DFT results

formula  space group  case  functional  result  lab value
wurtzite aluminum antimonide  -  (10-10) plane strained biaxially by -2.25%, remaining dimensions unchanged  GGA-PBEsol  lowest optical phonon frequency at Γ (imaginary shown as negative) 35.37 cm-1  -
B4PN3  P-43m  -  GFN1-xTB (tight binding)  lowest optical phonon frequency at Γ (imaginary shown as negative) 456.8 cm-1  -
alpha-Ti  P63/mmc  +1% uniaxial strain along [1-100]  r²SCAN  lowest optical phonon frequency at Γ (imaginary shown as negative) 148.8 cm-1  -
CdZnTe2  P3m1  +1.5% biaxial strain in the (0001) plane  DFT-LDA  lowest optical phonon frequency at Γ (imaginary shown as negative) 34.85 cm-1  -
Na6SnWO8  P2, no. 3  -  PET-MAD-S 1.6 (machine-learned potential)  lowest optical phonon frequency at Γ (imaginary shown as negative) 75.17 cm-1  -
ZnLa2P2Te  P-6m2, no. 187  (0001)-plane biaxial strain: +0.75%  PET-MAD-S 1.6 (machine-learned potential)  lowest optical phonon frequency at Γ (imaginary shown as negative) 31.83 cm-1  -
ordered Ta0.5Nb0.5Bi  C2, no. 5  -  PET-OMat-S+D3(BJ) (machine-learned potential)  lowest optical phonon frequency at Γ (imaginary shown as negative) 36.04 cm-1  -
HfGeSiN4  Pm, no. 6  -  PET-OMAD-S+D3(BJ) (machine-learned potential)  lowest optical phonon frequency at Γ (imaginary shown as negative) -185.2 cm-1  -
HfTi2MoN4  P4/mmm  -  MACE-MPA-0 (machine-learned potential)  lowest optical phonon frequency at Γ (imaginary shown as negative) 85.12 cm-1  -
MgCd4O5  R3m  -  MACE-MPA-0 (machine-learned potential)  lowest optical phonon frequency at Γ (imaginary shown as negative) 31.45 cm-1  -
RuFe3Si4  R3, no. 146  (0001)-plane biaxial strain: +1%  GGA-PBEsol  lowest optical phonon frequency at Γ (imaginary shown as negative) 185.1 cm-1  -
WMo2  P-3m1, no. 164  (0001)-plane biaxial strain: -1%  GGA-PBEsol  lowest optical phonon frequency at Γ (imaginary shown as negative) 183.6 cm-1  -
Cu3Au-type TiPt3  -  (001)-plane biaxial strain: +1.2%  GGA-PBEsol  lowest optical phonon frequency at Γ (imaginary shown as negative) 95.92 cm-1  -
B1 lanthanum phosphide  -  (001)-plane biaxial strain: -3%  GGA-PBEsol  lowest optical phonon frequency at Γ (imaginary shown as negative) 116.0 cm-1  -
PbPd3S4  Pmmm  -  PET-OMat-S (machine-learned potential)  lowest optical phonon frequency at Γ (imaginary shown as negative) -61.02 cm-1  -
Li2MnO2  P-3m1  +1.5% uniaxial strain along [0001]  PBEsol+U  lowest optical phonon frequency at Γ (imaginary shown as negative) 211.6 cm-1  -
Pt2Ni3Cu5  C2/m  -  EAM (force field)  lowest optical phonon frequency at Γ (imaginary shown as negative) 68.12 cm-1  -
CSi3  P3m1  -  GGA-PBE  lowest optical phonon frequency at Γ (imaginary shown as negative) 138.5 cm-1  -
tetragonal SiS2  I-42d  -4.5% uniaxial strain along [100]  SevenNet-l3i5 (machine-learned potential)  lowest optical phonon frequency at Γ (imaginary shown as negative) 100.6 cm-1  -
Sn3PtS8  R-3m, no. 166  (0001)-plane biaxial strain: -0.8%  vdW-DF  lowest optical phonon frequency at Γ (imaginary shown as negative) 68.30 cm-1  -
AgCuN  P-6m2  -  DFT-LDA  lowest optical phonon frequency at Γ (imaginary shown as negative) 101.9 cm-1  -
In6P5Sb  Cm  -  PET-OMAD-S (machine-learned potential)  lowest optical phonon frequency at Γ (imaginary shown as negative) 39.90 cm-1  -
matlockite-type BaFBr  P4/nmm  -  GGA-PBEsol  lowest optical phonon frequency at Γ (imaginary shown as negative) 73.54 cm-1; average high-frequency dielectric constant 3.376; direction-averaged n(0) 1.837; double refraction (n_e − n_o) -0.024  refractive index = 1.724 (powder, at 589 nm, along c, grain immersion in white light)
hafnium ditelluride  P-3m1, no. 164  -  PBE+D3(BJ)  lowest optical phonon frequency at Γ (imaginary shown as negative) 104.5 cm-1  -